First-principles data

When Ni2SbBr [P-4m2] (on the lattice of Ni2AsBr) is calculated with GGA-PBE, the theoretical band gap is 0.00 eV.
Experimentally, unstrained TiO2 (Pbca) has a volume of 10.72 Å³/atom (diffraction). We ran SevenNet-l3i5 (machine-learned potential) on brookite (TiO2) (ε_[010] = -0.5%, uniaxial) and found that its volume is 11.0 Å³/atom.
We ran PBE+D3(BJ) on Sn7ZnO8 [Pmm2, no. 25] ((001) plane strained biaxially by -1%) and found that its electron effective mass is 0.36 m_e.
When Cu3AsS4 [Pmn21, no. 31] ((001) plane strained biaxially by +0.5%) is calculated with GGA-PBE, the longest distance from As to its first shell of neighbours is 2.311 Å and the strain normal to the (001) plane is -0.353 %.
Experiment gives Ta (Im-3m) a band gap of 0 eV (a metal, no gap). When Ta [Fm-3m, no. 225] is calculated with LDA, the theoretical band gap is 0.00 eV.
When rutile FeF2 [P42/mnm] (+3.38% shear strain between [110] and [001]) is calculated with GGA-PBEsol, the theoretical band gap is 0.20 eV.
We ran Stillinger-Weber (force field) on CdHgS2 [P3m1] and found that its shear modulus (Hill average) is 32.37 GPa, its Young's modulus (Hill average) is 83.23 GPa, its elastic constant C11 is 110.1 GPa, its elastic constant C12 is 43.64 GPa, its elastic constant C13 is 39.90 GPa and its elastic constant C33 is 115.4 GPa.
We ran HSE06@PBE on Ga5AlN6 [P31m, no. 157] ((0001) plane strained biaxially by +4.5%) and found that its theoretical band gap is 2.87 eV.
We ran GGA-PBEsol on HfV3Si8 [Amm2, no. 38] and found that its density of states within about 0.4 eV of the Fermi level is 0.545 states/eV per atom.
When Sr2ZrTiO6 [P4/mbm] is calculated with PW91, the formation energy is -3.40 eV/atom.
We ran GGA-PBE on Ti2Ru4NiAl3 [P4mm, no. 99] (remark: doubtful: it includes the strain energy of another functional's geometry) and found that its formation energy is -0.69 eV/atom.
When a free-standing 2D crystal of MoSe2 (in-plane strain: +3%, biaxial) is calculated with GGA-PBEsol, the work function is 5.26 eV.
In the lab, unstrained InGaO3 (P63/mmc) shows a volume of 11.42 Å³/atom (diffraction). We ran PET-OMat-S (machine-learned potential) on InGaO3 [R-3, no. 148] (ε_[1-100] = +1%, uniaxial) and found that its volume is 11.7 Å³/atom.
When Hf2ZrTi2N5 [Cm, no. 8] is calculated with PET-OMat-S (machine-learned potential), the lowest optical phonon at the zone centre (negative if imaginary) is 124.8 cm⁻¹.
When Ce3In [Pm-3m] (-0.75% biaxial strain in the (110) plane) is calculated with GGA-PBEsol, the volume is 25.6 Å³/atom.
When DyMn6GaGe5 [P-6m2, no. 187] is calculated with GGA-PBE, the formation energy is -0.29 eV/atom.